Simulation summary

Formula, Space group, Case, Theory, Result, experiment
B1 aluminium arsenide, -, -, PBEsol+D3, volume 17.8 Å³ per atom, AlAs (F-43m): volume 22.67 Å³/atom (diffraction)
monoclinic silver(I) carbonate, -, "+4.5% biaxial strain in the (100) plane, other dimensions held", PBEsol, E_strain 29.25 meV per atom; average in-plane stress (tensile positive) 6.923 GPa, -
monoclinic SnGeS2Se2, Pm, +0.8% uniaxial strain along [001], LDA, volume 21.6 Å³ per atom, -
hexagonal WSiC2, P63mc, -1% biaxial strain in the (11-20) plane, PBE, density of states within about 0.2 eV of the Fermi energy 0.451 states/eV per atom, -
cubic rubidium aluminate, Fd-3m, -, RPBE, calculated energy band gap 3.74 eV, -
tetragonal Fe2PtNi9, P4/mmm, +1.5% biaxial strain in the (100) plane, EAM (force field), volume 11.3 Å³ per atom, -
orthorhombic W3MoGeSi7, Pmm2, +2.25% shear strain between [001] and [010], PET-MAD-S 1.6 (machine-learned potential), E_strain 3.682 meV per atom; shear stress component 3.926 GPa, -
cubic Cr3GaO, Pm-3m, -, PBE, volume 11.3 Å³ per atom, -
InBPSb, Pmm2, -, LDA, volume 20.8 Å³ per atom, -
CdZnSe2, P-4m2, -, HSE06, calculated minimum direct energy gap 2.037 eV, "CdZnSe2 (alloy, F-43m): band gap 2.1 eV (experimental value quoted from Adachi's 2009 compilation)"
tetragonal In2CuO4, I4/mmm, -, revTPSS, density of states within about 0.2 eV of the Fermi energy 0.104 states/eV per atom, -
defect chalcopyrite mercury gallium sulfide, I-4, +1.5% biaxial strain in the (001) plane, PBEsol, a 5.594 Å; c 10.06 Å; density 4.943 g/cm³; mean nearest-neighbour distance 2.325 Å; minimum distance from Ga to its nearest neighbors 2.287 Å; longest Ga bond length in the first coordination shell 2.289 Å, "unstrained HgGa2S4 (chalcopyrite type, I-4): density 4.95 g/cm³; unstrained HgGa2S4 (tetragonal, I-4): a = 5.507, c = 10.23 Å"